First-principles data

Calculations on Pd₄Al₃Ge (No. 146) with DFT-PBE yield a cell length a of 6.987 Å and a c-axis length of 8.501 Å.
With DFT-PBEsol, we obtain for Sn at the In position (site 1 of 3) in ScInN₂ (No. 25) (1 in 6) a cell length a of 3.234 Å, a unit-cell edge length b of 4.585 Å, a c-axis length of 9.654 Å, an average distance from the dopant site to its 6 nearest neighbors of 2.250 Å and a ΔV/V (per-atom volumes) of 0.196 %.
Calculations on neutral interstitial Be in alpha-BeSO₄ (30-atom cell, from the pure elements) with DFT-PBE (remark: doubtful: it includes the strain energy of another functional's geometry) yield a ΔEf of 0.11 eV.
With BLYP, we obtain for a neutral H interstitial in Ta₂NbN₃ (No. 26) (24-atom cell) a mean density of states in a window of roughly ±0.4 eV centred on EF of 0.177 states/eV per atom.
With DFT-PBE, we obtain for a neutral Zn-on-In antisite in spinel ZnIn2O4 (Fd-3m) (28-atom cell) a net spin magnetic moment per cell of 0.999 μB and a max. atomic spin moment ms of 0.107 μB.
Calculations on the (112̄0) face of h-MgO (No. 194) (8.7 Å film) with DFT-PBEsol yield a theoretical bandgap of 3.05 eV. In the lab, bulk MgO (Fm-3m) shows a band gap of 7.8 eV.
Calculations on Ga₂PN (No. 115) with DFT-PBE yield a crystal density of 4.794 g cm⁻³, a mean distance to the closest neighbouring atom of 2.128 Å, an average nearest-neighbor distance around P (CN = 4) of 2.307 Å and an average nearest-neighbor distance around N (CN = 4) of 2.068 Å.
With DFT (r2SCAN), we obtain for a neutral vacant Ge site (site 4 of 5) in SnSi₄Ge₅ (No. 160) (30-atom cell, from the pure elements) (remark: doubtful: it includes the strain energy of another functional's geometry) a ΔEf of 2.98 eV.
Calculations on a neutral Y-on-Au antisite in YAuO2 (P63/mmc) (under -1.5% of biaxial strain in the (0001) plane, 32-atom cell, from the pure elements) with SevenNet-0 (machine-learned potential) yield a ΔEf of -3.92 eV.
Calculations on the (100) face of MnP-type FeP (7.6 Å film) with PET-OMat-S (machine-learned potential) (remark: not the ground state) yield an E_surf of 2.32 J/m^2.
Calculations on the (101̄0) face of Cd₃Se₂Te (No. 186) (3.8 Å film) with DFT (r2SCAN) yield a mean distance to the closest neighbouring atom of 2.618 Å, a vertical distance between the film's topmost and bottommost nuclei of 2.373 Å and a minimum atomic pair distance r_min of 2.580 Å.
With rev-vdW-DF2, we obtain for a sheet of ReAg₂Cl₆ (No. 148) (2 layers) an IP of 6.34 eV.
With PBE+D3(BJ), we obtain for a sheet of alpha-PtO2 (P-3m1) (2 layers) an electron affinity of 5.41 eV.
Calculations on Cl substituting for C (next to 6 Zr) in Zr3TiC4 (Pm-3m) (1 in 16) with DFT (r2SCAN) yield a mean density of states in a window of roughly ±0.4 eV centred on EF of 0.208 states/eV per atom.
Calculations on Ga₂AlP₃ (No. 156) with HSE03 yield a theoretical largest gap near EF of 2.010 eV and a theoretical HOMO-LUMO gap of 2.010 eV.
With revPBE, we obtain for the (101̄0) face of Nb₂C (No. 164) (16.3 Å film) a mean density of states in a window of roughly ±0.2 eV centred on EF of 0.591 states/eV per atom.